Fe$_{2}$Co$_{3}$Ni (P3m1), +1.5% biaxial strain in the (11-20) plane; PBE; atomic volume 11 Å³/atom
ordered Sc$_{0.5}$Ga$_{0.5}$N (P3m1); PBEsol (remark: without LO-TO splitting); highest-frequency Γ mode without LO–TO splitting 675 cm-1
TaCu (R-3m); r²SCAN; a-axis length 2.781 Å; lattice constant c 13.77 Å; ρ 13.21 g/cm³; mean NN distance 2.781 Å; shortest distance between copper and a neighbouring atom 2.781 Å
AuCu$_{3}$OS (R3m), on the lattice of AgCu3OS; MACE-MPA-0 (machine-learned potential) (remark: doubtful: it relaxed to a cell whose proportions differ from the given one's by over 8%); G$_{Hill}$ 4.28 GPa; E$_{VRH}$ 12.47 GPa; elastic stiffness coefficient c$_{11}$ 47.91 GPa; elastic stiffness coefficient c$_{12}$ 42.73 GPa; elastic stiffness coefficient c$_{13}$ 58.13 GPa; elastic stiffness coefficient c$_{33}$ 92.61 GPa
ordered Cd$_{0.5}$Zn$_{0.5}$Te (R3m); PBE; calculated VBM–CBM gap 0.8 eV
AlSb, +3% biaxial strain in the (001) plane; PBEsol; energy difference ΔE with respect to the unstrained lattice 12.59 meV/atom; ⟨σ$_{∥}$⟩ (tension positive) 2.203 GPa
LaYAl$_{2}$O$_{6}$ (R32); PBE; effective mass of electrons 1.32 m₀
LaGeGa (I-4m2), on the lattice of LaGeSi; PBE; average DOS within approximately ±0.2 eV of the Fermi level 0.409 states/eV per atom
TaCo$_{2}$Al (P4/mmm); PBEsol (remark: without LO-TO splitting); highest-frequency Γ mode without LO–TO splitting 332 cm-1
Li$_{2}$NbSbO$_{6}$ (R3); PBE; calculated VBM–CBM gap 3.2 eV
intermetallic Ni4InGaAl2 (Pmmm, #47); r²SCAN; average DOS within approximately ±0.2 eV of the Fermi level 0.413 states/eV per atom
moncheite (PtTe$_{2}$); LDA; average DOS within approximately ±0.2 eV of the Fermi level 0.412 states/eV per atom; Fermi velocity averaged over the Fermi surface 5.874 10⁵ m/s; Drude plasma energy ħω_p averaged over directions 5.066 eV; ħω_p,ab 5.271 eV; intraband plasma frequency ω$_{p}$ (E ∥ c) 4.630 eV; direction-averaged ρλ 14.79 10⁻¹⁶ Ω m²; vs expt.: plasma energy 3.43 eV (in the basal plane, 10 K, Drude-Lorentz fit to infrared conductivity), plasma energy 3.43 eV (in the basal plane, at 10 K, from infrared reflectivity, on a single crystal)
TiTaAl2 (C2/m), +1.5% uniaxial strain along [010]; r²SCAN; a-axis length 11.80 Å; unit cell dimension b 4.055 Å; lattice constant c 9.072 Å; ρ 7.202 g/cm³; mean NN distance 2.816 Å; shortest Ta–neighbor distance in the first coordination shell 2.815 Å
MnZnS$_{2}$ (Cm), +1% biaxial strain in the (010) plane; LDA; net magnetic moment μ 0.0 μB per atom
MgSiO$_{3}$ (R3c), -2.4% uniaxial strain along [1-100]; MACE-MPA-0 (machine-learned potential); energy difference ΔE with respect to the unstrained lattice 6.064 meV/atom; uniaxial stress (+ tensile, − compressive) -9.513 GPa
Hf2TaNi2Si3 (Cm), -1.6% biaxial strain in the (001) plane; PBEsol; average DOS within approximately ±0.4 eV of the Fermi level 0.431 states/eV per atom; energy difference ΔE with respect to the unstrained lattice 8.656 meV/atom; ⟨σ$_{∥}$⟩ (tension positive) -6.010 GPa
SrGa2As2 (P21/c); PBE; effective mass of electrons 0.32 m₀
ordered PdSi$_{0.25}$Ge$_{0.75}$ (Pm); PET-MAD-S 1.6 (machine-learned potential); atomic volume 16 Å³/atom
Hg2Cd2S3Se (P3m1); LDA; frequency of the lowest Γ-point optical mode (negative values denote imaginary frequencies) 21.95 cm-1
MnNi$_{9}$Ga$_{2}$ (P4/mmm); PBE; calculated gap between occupied and unoccupied bands at the sampled k-points (may overestimate the band gap, reported as 0 below 0.1 eV) 0.00 eV
Bi$_{2}$STe$_{2}$, freestanding sheet; PBE0@PBE; calculated minimum vertical band gap 2.344 eV
ScTeCl, freestanding sheet, +1.2% uniaxial strain in its plane, at right angles to a shortest lattice vector; LDA (remark: without LO-TO splitting); highest-frequency Γ mode without LO–TO splitting 454 cm-1
CuCd (Fd-3m); PBE (remark: without LO-TO splitting); highest-frequency Γ mode without LO–TO splitting 179 cm-1
TaW (Cmmm); AM05+SOC; density of states at the Fermi energy 0.773 states/eV per atom; Fermi velocity averaged over the Fermi surface 6.093 10⁵ m/s